DFT results

Ag2InSn (P3m1), +2% equibiaxial strain in (0001)
functional: RPBE
remark: doubtful
density of states within about 0.2 eV of the Fermi level: 0.339 states/eV per atom

Al5PAs4 (I-4), -4.5% biaxial strain in the (001) plane
functional: DFT-PBEsol
energy relative to the unstrained cell: 34.80 meV/atom
mean in-plane stress, positive in tension: -5.782 GPa

4H-gold, under uniaxial strain of +0.75% in the [0001] direction
functional: DFT-PBEsol
volume: 17.3 Å³ per atom
experiment: unstrained Au (Fm-3m): volume = 16.88 Å³/atom (293 K, diffraction)

rutile magnesium fluoride, under uniaxial strain of +1.6% in the [110] direction
functional: DFT-r2SCAN
electron effective mass: 0.53 electron masses

Na2Mn2Ga2O7 (P-3m1)
functional: PBE+U
lattice constant a: 5.891 Å
lattice constant c: 8.284 Å

GaAl3P2As2 (Pm), under uniaxial strain of +0.8% in the [001] direction
functional: DFT (LDA)
hole mass (harmonic mean over directions): 0.244 m_e

PbGe (P63mc), +0.75% biaxial strain in the (11-20) plane
functional: DFT-r2SCAN
lattice constant a: 4.488 Å
lattice constant c: 7.410 Å
density: 7.234 g/cm³
mean distance to the nearest neighbour: 2.745 Å
shortest distance from Pb to its first shell of neighbours: 2.745 Å
longest distance from Pb to its first shell of neighbours: 2.770 Å

Sn5Ge7 (P3)
functional: DFT-PBE
lattice constant a: 7.488 Å
lattice constant c: 7.136 Å
density: 5.280 g/cm³
mean distance to the nearest neighbour: 2.600 Å

MgScLuGe2 (Cmmm), at the lattice parameters of MgCeLuGe2
functional: DFT-PBEsol
mean distance to the nearest neighbour: 2.749 Å
mean distance from the Sc site to its 15 nearest neighbours: 3.338 Å

HfZrTi2Si4 (Pmmm)
functional: DFT-r2SCAN
formation energy: -0.48 eV per atom

Li3LaPSb (P3m1), at the lattice parameters of Li3LaPAs
functional: DFT-PBE
remark: without LO-TO splitting
highest zone-center phonon: 467 cm⁻¹

Ni4SiGe3 (R3)
functional: MACE-MPA-0 (machine-learned potential)
shear modulus (Hill average): 35.90 GPa
Young's modulus (Hill average): 99.23 GPa
elastic constant C11: 181.3 GPa
elastic constant C12: 124.9 GPa
elastic constant C13: 108.6 GPa
elastic constant C33: 216.9 GPa

AuIn (P4/mmm), uniaxial strain ∥ [001]: +3%, transverse dimensions constant
functional: DFT-PBE
density of states within about 0.2 eV of the Fermi level: 0.337 states/eV per atom
energy relative to the unstrained cell: 6.550 meV/atom
uniaxial stress, positive in tension: 3.029 GPa

epsilon-iron monosilicide, under uniaxial strain of -3% in the [001] direction
functional: SevenNet-0 (machine-learned potential)
remark: without LO-TO splitting
highest zone-center phonon: 414 cm⁻¹
experiment: unstrained FeSi (cubic B20, P213): highest zone-centre phonon = 454 cm⁻¹ (single crystal, 4 K, far-infrared reflectivity)

yttrium orthoaluminate (I4/mcm)
functional: DFT-PBEsol
remark: doubtful: it includes the strain energy of another functional's geometry
formation energy: -3.45 eV per atom
experiment: YAlO3 (perovskite, Pnma): formation enthalpy = -1813.4 kJ/mol (298 K)

iron phosphorus trisulfide (C2/m), +2.25% equibiaxial strain in (001)
functional: r2SCAN+rVV10
magnetic moment: 0.80 μB per atom

HfSn2SiO8 (Cmmm)
functional: revTPSS
electron effective mass: 0.28 electron masses

Hg7S5Se2 (I-4m2)
functional: SevenNet-l3i5+D3(BJ) (machine-learned potential)
volume: 27.0 Å³ per atom

In5P2As3 (C2)
functional: vdW-DF-cx
formation energy: -0.16 eV per atom

ZrNbO4 (P-4m2)
functional: DFT-r2SCAN
volume: 10.9 Å³ per atom

MgFeCr4O8 (Imm2), under uniaxial strain of -1.5% in the [100] direction
functional: SevenNet-0 (machine-learned potential)
volume: 11.0 Å³ per atom

GeSn5N8 (Pm)
functional: optB88-vdW
formation energy: 0.23 eV per atom

YNi2Ga2C (I4/mmm)
functional: PET-OMat-S (machine-learned potential)
formation energy: -0.24 eV per atom

TiWTaC3 (P3m1), -1% equibiaxial strain in (0001)
functional: DFT-PBEsol
lattice constant a: 3.054 Å
lattice constant c: 7.613 Å
density: 12.11 g/cm³
mean distance to the nearest neighbour: 2.164 Å
shortest distance from Ta to its first shell of neighbours: 2.187 Å
longest distance from Ta to its first shell of neighbours: 2.202 Å